Calculated properties

Within r²SCAN+D4, zinc aluminate spinel (remark: without LO-TO splitting) is found to have a highest optical phonon frequency at Γ of 788 1/cm. In experiments on ZnAl2O4 (Fd-3m), the highest zone-centre phonon is 758 cm⁻¹ (single crystal, Raman).

Within PBE, Th2Se5 (Pbcn) is found to have an E_form of -1.54 eV per atom.